Simulation summary

formula  symmetry  case  functional  result  experiment
AuSn2  C2/m  -  PBEsol  density of states within about 0.2 eV of the Fermi level 0.416 states/eV per atom; Drude plasma energy (mean over directions) 7.250 eV; resistivity times mean free path, ρλ (mean over directions) 10.13 10⁻¹⁶ Ω m²  -
HfIr2Ga  No. 139  -  MS1  density of states within about 0.2 eV of the Fermi level 0.218 states/eV per atom; mean Fermi velocity 8.969 10⁵ m/s  -
LaRhGe  No. 129  -  BLYP  density of states within about 0.2 eV of the Fermi level 1.024 states/eV per atom  -
γ′-Co4N  -  +2% uniaxial strain along [111]  WC  density of states within about 0.2 eV of the Fermi level 1.354 states/eV per atom; spin polarisation near the Fermi level -79.58 %; largest spin moment on one atom 1.914 μB  Co4N (Pm-3m): ordered moment = 1.43 μB (film, for Co, 300 K, XMCD)